Task: estimate the DFT-PBEsol result for tetragonal RuCu₅ in #123.
Answer: lowest optical phonon at the zone centre (negative if imaginary) 86.56 cm⁻¹

Task: estimate the DFT-PBEsol result for monoclinic In₄AlN₃As₂ in #8.
Answer: volume 18.4 Å³/atom

Task: estimate the DFT-r2SCAN result for rhombohedral Ge₃Sn₄C₃ in #160 (pressurized to 5 GPa).
Answer: density of states within about 0.2 eV of the Fermi level 0.263 states/eV per atom

Task: estimate the DFT-PBEsol result for orthorhombic YNiLi in #51 (at the lattice parameters of YNiCu).
Answer: density of states within about 0.2 eV of the Fermi level 0.697 states/eV per atom

Task: estimate the DFT (LDA) result for hexagonal NaCuSe in #194.
Answer: volume 18.8 Å³/atom
In experiments on NaCuSe (P4/nmm), the volume is 19.11 Å³/atom (diffraction).

Q: What does SCAN+rVV10 give for cubic Rh₄Co₄Hg₄Al₃Ga in #215?
A: The calculated band gap is 0.00 eV.

Q: What does r2SCAN+D3(BJ) give for monoclinic XeC₂O₄F₂ in #12?
A: The calculated band gap is 4.05 eV.

Task: estimate the BEEF-vdW result for tetragonal Nb₂Fe₂In in #127.
Answer: formation energy 0.05 eV/atom